Within r²SCAN, a slab cut parallel to the (0001) plane of NbAu4 (film thickness ~12 Å, {111}-oriented with respect to the parent cubic axes, Ag in place of the outermost Au) is found to have a work function of 4.37 eV.

Within r²SCAN, a neutral Cu-site vacancy (V_Cu) (next to 4 Cu, 4 Pd and 4 Pt) in Pt2PdCu3 in P4/mmm, #123 (54-atom simulation cell, with respect to the elemental phases) is found to have a formation energy of 1.41 eV.

In the lab, PbZrO3 (Pbam) shows a volume of 14.27 Å³/atom (100 K, diffraction). PbZrO3 in P21/c was studied in HSE06, where its volume equals 15.0 Å³/atom.

Ga6AlP3As4 in Imm2, #44 was studied in r²SCAN, where its lattice constant a equals 3.942 Å, its lattice constant b equals 3.942 Å and its lattice constant c equals 39.03 Å.

CaGa2SiN4 in I-42m, #121 was studied in PET-OMat-S (machine-learned potential), where its volume equals 12.1 Å³/atom.

A Pd dopant on a Pt site (Pd_Pt) in fluorite-type PtAl2 in Fm-3m, #225 (substitution level 1/8) was studied in r²SCAN, where its lattice constant a equals 5.901 Å, its mean distance from the doped site to its 8 nearest neighbours equals 2.565 Å and its change in volume per atom equals 0.013 %.

A sheet of SbTeCl in P3m1 (1 layer) was studied in LDA+SOC (remark: doubtful), where its electron affinity equals 5.57 eV.

Within vdW-DF-C09, an atomically thin sheet of GaAlSe3 in C2/m, #12 (thickness 1 layer) is found to have an electron affinity of 4.36 eV.

A neutral Ga-site vacancy (V_Ga) (site 1 of 3) in HfFe6Ga6 in Immm, #71 (calculated in a cell of 26 atoms) was studied in HSEsol, where its density of states within about 0.4 eV of the Fermi level equals 0.330 states/eV per atom, its spin polarisation near the Fermi level equals -11.70 %, its net spin moment of the cell equals 29.67 μB and its largest spin moment on one atom equals 2.891 μB.

An As dopant on an O site (As_O) (site 1 of 2) in six-layer hexagonal BaRuO3 (substitution level 1/18) was studied in LDA, where its density of states within about 0.4 eV of the Fermi level equals 0.662 states/eV per atom.

Within r²SCAN, ordered Cd0.75Hg0.25Se0.5S0.5 in Amm2, #38 is found to have an electron effective mass of 0.08 m_e.

Hf5Sn3B4N4 in Cm was studied in MS0 (remark: doubtful: it includes the strain energy of another functional's geometry), where its energy of mixing from Hf2BN and Sn2BN in the Cmcm structure equals -54.78 meV/atom.

Within DD-RSH-CAM, an As dopant on an O site (As_O) (4-fold site) in orthorhombic perovskite LaYO3 (substitution level 1/24) is found to have a theoretical widest gap near the Fermi level of 2.754 eV, a theoretical gap between filled and empty levels of 2.040 eV, a net spin moment of the cell of 1 μB and a largest spin moment on one atom of 0.501 μB.

An atomically thin sheet of Ta2Mo3S10 in Cm, #8 (thickness 1 layer) was studied in r2SCAN+SOC, where its theoretical band gap equals 0.00 eV.

Within r2SCAN+rVV10, an atomically thin sheet of CdSn7O8 in Pmm2, #25 (thickness 1 layer) is found to have a theoretical smallest direct gap of 1.779 eV.

Within HSE06, a neutral Nb-site vacancy (V_Nb) (site 4 of 4) in TiNb4TaC6 in P1, #1 (36-atom simulation cell, with respect to the elemental phases) (remark: doubtful: it includes the strain energy of another functional's geometry) is found to have a formation energy of 5.44 eV.

Within r2SCAN+SOC, the (0001) surface plane of Au2CuZn4 in R-3m, #166 (d_slab = 6.8 Å) is found to have a surface energy of 1.02 J/m2.

A C dopant on a N site (C_N) (site 1 of 2) in Al6N2P3As in Cm, #8 (substitution level 1/6) was studied in HSE06, where its theoretical widest gap near the Fermi level equals 1.028 eV and its theoretical gap between filled and empty levels equals 0.000 eV.

Within TM, ordered In0.5Ga0.5AlO3 in C2/c, #15 is found to have a theoretical band gap of 1.99 eV.

The (100) surface plane of Zr3Fe in Cmcm, #63 (d_slab = 4.9 Å) was studied in HSEsol, where its magnetic moment equals 0.19 μB/atom.

A Tl dopant on an In site (Tl_In) in La3In4Ge in I4/mcm, #140 (substitution level 1/16) was studied in HSE06 (remark: doubtful: the cells may differ in a second way, such as a distortion that only some of them made, so their differences needn't come from the stated change), where its density of states within about 0.4 eV of the Fermi level equals 0.477 states/eV per atom.

Within PBEsol, CdSnO3 in R3c, #161 is found to have an electron effective mass of 0.15 m_e.

Within MACE-MPA-0 (machine-learned potential), Ag2Cu7 in I4/mmm, #139 (remark: without LO-TO splitting) is found to have a highest zone-center phonon of 227 cm-1.

Within r2SCAN+D3(BJ)-ATM, In substituting for Hg in AgCuHgSiSe4 in I-4 (1 in 4) is found to have a substitution energy of -0.27 eV.

PtPd2Al in I4/mcm, #140 was studied in PBEsol, where its elastic constant C33 equals 282.1 GPa, its elastic constant C44 equals 86.55 GPa, its Poisson's ratio (Hill average) equals 0.361, its longitudinal speed of sound in a polycrystal equals 4.825 km/s, its transverse speed of sound in a polycrystal equals 2.253 km/s and its elastic Debye temperature equals 310.9 K.

Within PBEsol, a neutral Sn-on-Se antisite defect (Sn_Se) (next to 1 Sn and 2 Te) in a sheet of Sn2TeSe6 (calculated in a cell of 27 atoms) (remark: doubtful) is found to have an ionization potential of 5.50 eV.

Rb2PdSSe in Imm2, #44 was studied in PBEsol (remark: without LO-TO splitting), where its highest zone-center phonon equals 311 cm-1.

Within HSE06, the (010) surface of FeCo5Al6 in Cmmm (18.0 Å film) (remark: doubtful: it includes the strain energy of another functional's geometry) is found to have a surface energy of 2.73 J/m2.

Within r2SCAN+SOC, the (11-20) surface plane of MgScPd4Sn2 in R-3m, #166 (d_slab = 11.4 Å) is found to have a density of states within about 0.2 eV of the Fermi level of 0.446 states/eV per atom.

Sc2ZrCo3 in P4/mmm, #123 was studied in LDA, where its density of states within about 0.4 eV of the Fermi level equals 0.814 states/eV per atom and its largest spin moment on one atom equals 0.000 μB.

Within HSE06, a Zn dopant on an In site (Zn_In) in chalcopyrite AgInS2 in I-42d, #122 (substitution level 1/8) (remark: doubtful: it includes the strain energy of another functional's geometry) is found to have a substitution energy of 1.18 eV.

Mg7Au in Fm-3m, #225 was studied in PBEsol (remark: doubtful), where its density of states within about 0.4 eV of the Fermi level equals 0.486 states/eV per atom.